Calculated properties

At the HSEsol level, hexagonal germanium carbide in P-6m2, no. 187 shows a calculated smallest direct gap of 2.299 eV.
According to MACE-MPA-0 (machine-learned potential), tetragonal C2GeMo4Si3Sr2 in I4mm, no. 107 has a transverse speed of sound in a polycrystal of 3.311 km/s and an elastic Debye temperature of 428.1 K.
At the WC level, Sr2InTaO6 in Fm-3m shows a calculated band gap of 4.21 eV. When Sr2InTaO6 (P21/c) is measured, the band gap is 3.84 eV (powder, diffuse reflectance).
According to DFT-PBEsol, orthorhombic HgSe2Zn in Pmc21, no. 26 has an energy of formation of -0.42 eV/atom.
According to DFT-PBEsol, rhombohedral nickel carbodiimide in R-3m, no. 166 has a volume of 9.3 Å³/atom. In experiments on NiCN2 (P63/mmc), the volume is 9.98 Å³/atom (293 K, diffraction).
According to PET-MAD-S 1.6 (machine-learned potential), orthorhombic GeInLaZn2 in Imm2, no. 44 (remark: doubtful: the cell is unstable against strain in DFT) has a bulk modulus of 76 GPa.
At the DFT-PBEsol level, rhombohedral AlGa3InP5 in R3m, no. 160 (remark: doubtful) shows a mean electronic relative permittivity of 10.34, a mean lattice thermal conductivity at 300 K of 31.23 W/(m K), a lattice thermal conductivity across the c axis at 300 K of 37.54 W/(m K), a lattice thermal conductivity along the c axis at 300 K of 18.60 W/(m K), a mean lattice thermal conductivity at 300 K with a single isotope of each element of 32.16 W/(m K) and a long-wavelength refractive index (mean over directions) of 3.216.
At the SevenNet-l3i5 (machine-learned potential) level, tetragonal Nb2RhTa3 in P4/mmm, no. 123 shows an elastic constant C44 of 38.82 GPa, a Poisson's ratio (Hill average) of 0.414, a longitudinal speed of sound in a polycrystal of 4.467 km/s, a transverse speed of sound in a polycrystal of 1.711 km/s and an elastic Debye temperature of 222.1 K.